| formula | space group | system | theory | remark | result | measured |
|---|---|---|---|---|---|---|
| Cd2In3GaO8 | No. 166 | (0001) in-plane biaxial strain of +0.8% | PBE | - | strain along the (0001) plane normal -0.676 % | - |
| TaVN2 | P-6m2 | - | PBE | - | volume 9.9 A^3/atom | - |
| Al6PAs5 | P3m1 | - | PBEsol+D3(BJ) | - | electron band mass 0.32 m_e | - |
| Mn4C2AsCl | No. 187 | - | r2SCAN | - | net spin moment 1.36 μB per atom | - |
| Mg3CuCl8 | - | sheet, +0.8% biaxial strain in its plane | PBE | - | electron work function 6.88 eV | - |
| Fe2Co3Ag3 | No. 99 | uniaxially strained by +1.5% along [001] | PBEsol | - | net spin moment 1.28 μB per atom | - |
| InGa3Sb2N6 | No. 156 | - | PBE | - | electronic DOS in a window of about ±0.4 eV centered on the Fermi energy 0.184 states/eV per atom | - |
| HfNb3C4 | Pmmn | - | MACE-MPA-0 (machine-learned potential) | without LO-TO splitting | highest phonon wavenumber at q = 0 (without LO–TO splitting) 638 cm^-1 | - |
| Co3Ag2Cu | No. 156 | (0001) in-plane biaxial strain of +0.8% | PBE | - | unit-cell parameter a 2.694 Å; length of lattice vector c 26.05 Å; D_calc 9.253 g/cc; avg. NN distance rNN 2.566 Å; minimum first-shell distance around Ag 2.694 Å; longest Ag bond length in the first coordination shell 2.797 Å | - |
| AlB4N4P | No. 160 | (0001) in-plane biaxial strain of +0.75% | PBE | - | strain along the (0001) plane normal -0.221 % | - |
| antimony(III) telluride | - | atomically thin sheet, under an in-plane biaxial strain of +1.5% | MACE-MPA-0+D3(BJ) (machine-learned potential) | - | lowest optical phonon frequency at Γ (imaginary shown as negative) 49.38 cm^-1 | - |
| Sr2PdO3 | Immm | +2% uniaxial strain along [001] | WC | without LO-TO splitting | highest phonon wavenumber at q = 0 (without LO–TO splitting) 673 cm^-1 | - |
| BaCaTi2O6 | P4/mmm | on the lattice of BaSrTi2O6 | PBE | - | avg. NN distance rNN 2.137 Å; ⟨d⟩ from the Ca site to its 12 NNs 2.767 Å | - |
| Co2NiSi6 | P-3m1 | - | MS2 | - | electronic DOS in a window of about ±0.2 eV centered on the Fermi energy 0.218 states/eV per atom | - |
| Ag3Co | No. 44 | - | PBEsol | - | heat of formation 0.33 eV atom⁻¹ | - |
| BiSbSe2Te | - | atomically thin sheet, under an in-plane biaxial strain of +2.25% | PBEsol | without LO-TO splitting | highest phonon wavenumber at q = 0 (without LO–TO splitting) 177 cm^-1 | - |
| hexagonal diamond tin | No. 194 | - | GFN1-xTB (tight binding) | - | volume 34.5 A^3/atom | Sn (I41/amd): volume = 27.06 Å³/atom (298 K, diffraction) |
| WV2MoO10 | No. 81 | +2% [100] uniaxial strain, lateral dimensions fixed | LDA+U | - | largest local magnetic moment (spin contribution) 0.987 Bohr magnetons | - |
| AuBi3 | No. 123 | - | PBEsol | - | heat of formation 0.15 eV atom⁻¹ | - |
| pentaniobium trisilicide | No. 193 | (11-20) in-plane biaxial strain of -1% | PET-MAD-S 1.6 (machine-learned potential) | - | ΔE vs. the undeformed cell 3.309 meV/atom; average of the two in-plane principal stresses (tension taken as positive) -3.300 GPa | - |
| TlCaCl3 | Pm-3m | on the lattice of CsCaCl3 | PBE | - | lowest optical phonon frequency at Γ (imaginary shown as negative) -41.65 cm^-1 | - |
| Ga2SbAs | No. 115 | (100) in-plane biaxial strain of +3% | LDA | - | ΔE vs. the undeformed cell 17.17 meV/atom; average of the two in-plane principal stresses (tension taken as positive) 3.676 GPa | - |
| Hf3Mo3C2N4 | No. 164 | - | SevenNet-0 (machine-learned potential) | - | c44 76.49 GPa; Voigt-Reuss-Hill Poisson ratio ν_VRH 0.344; polycrystalline P-wave velocity 5.752 km/s; transverse elastic wave velocity in the polycrystal 2.805 km/s; Debye temperature derived from elastic moduli 416.9 K | - |
| Zn2SnSiO6 | R3 | - | optB88-vdW | - | calculated band-gap energy 1.71 eV | - |